DFT results

Task: estimate the r2SCAN+D3(BJ) result for InGaSe2 [P-6m2].
Answer: V/N 26.9 Å³/atom

Q: What does PBEsol give for B2 FeCo (remark: doubtful)?
A: The electronic density of states near the Fermi level (within about 0.2 eV) is 0.752 states/eV per atom.

Q: What does MS2 give for palladium (Pd)?
A: The electronic density of states near the Fermi level (within about 0.2 eV) is 1.926 states/eV per atom and the average electron speed at the Fermi level is 3.090 10⁵ m/s.

Task: estimate the PBEsol result for BiCu₄LiO₄ [C2, No. 5] ((001) biaxial strain, ε = -0.5%).
Answer: a 7.815 angstrom, lattice parameter b 7.957 angstrom, unit-cell parameter c 5.556 angstrom, ρ 6.753 g/cm3, mean NN distance 1.883 angstrom and minimum first-shell distance around Li 1.958 angstrom

Task: estimate the PET-OMAD-S (machine-learned potential) result for Sr2ScNbO6 [P4/mmm].
Answer: single-crystal elastic constant C44 60.64 GPa

Q: What does PBEsol give for Cu₂Li [P3̄m1, No. 164] (cell parameters taken from LiAg₂)?
A: The lowest Γ-point phonon frequency excluding acoustic modes (imaginary reported as negative) is 91.08 1/cm.

Q: What does PBEsol give for scandium aluminate (ScAlO₃) [R3, No. 146] ((0001) plane strained biaxially by -1.5%, remaining dimensions unchanged) (remark: doubtful: the k-points may have missed a band edge, or a crossing of bands)?
A: The electron band mass is 2.56 m_0.

Q: What does PBE give for SnSi2O6 [C2] (at 3 GPa)?
A: The V/N is 13.6 Å³/atom.

Task: estimate the PET-OMAD-S (machine-learned potential) result for ordered AlP₀.₅Sb₀.₅ [R3m, No. 160] ((112̄0) biaxial strain, ε = -2.4%) (remark: without LO-TO splitting).
Answer: highest Γ-point phonon frequency 431 1/cm

Q: What does PBE give for YScInN3 [P3m1] (-3% biaxial strain in the (0001) plane)?
A: The V/N is 12.5 Å³/atom.

Q: What does WC give for silver aluminate (AgAlO₂) [Pna2₁, No. 33] ((010) biaxial strain, ε = -1.2%)?
A: The calculated min. direct gap is 1.036 eV.

Task: estimate the r2SCAN+rVV10 result for rock-salt SiC [Fm-3m] (remark: doubtful: it includes the strain energy of another functional's geometry).
Answer: formation energy from the elements 0.46 eV per atom
In experiments on SiC (phase not stated), the formation enthalpy is -15 kcal/mol (298 K).

Task: estimate the PBEsol result for L10 FeNi (+1.5% uniaxial strain parallel to [100]).
Answer: V/N 10.8 Å³/atom
When unstrained FeNi (P4/mmm) is measured, the volume is 11.49 Å³/atom (diffraction).

Q: What does WC give for PtCuAl4 [P4/mmm] (at 2.5 GPa)?
A: The electronic density of states near the Fermi level (within about 0.2 eV) is 0.354 states/eV per atom.

Task: estimate the LDA result for NbHfCo₄Si₄ [Cmmm, No. 65] ((010) biaxial strain, ε = +0.8%).
Answer: calculated VBM–CBM gap 0.00 eV

Task: estimate the r2SCAN+D4+SOC result for Sr₂MgTeO₆ [P4/mmm, No. 123] (P4/mmm atomic arrangement with 33% mixed pairs).
Answer: V/N 12.8 Å³/atom